First-principles data

| Compound | Space group | System | Method | Volume per atom [Å³/atom] | expt. |
|---|---|---|---|---|---|
| Ge3Si3N8 | P-6 | -1% uniaxial strain along [0001] | GGA-PBEsol | 11 | - |
| GaPO4 | I-4 | - | PET-MAD-S 1.6 (machine-learned potential) | 15 | GaPO4 (P3121): volume = 12.74 Å³/atom (293 K, diffraction) |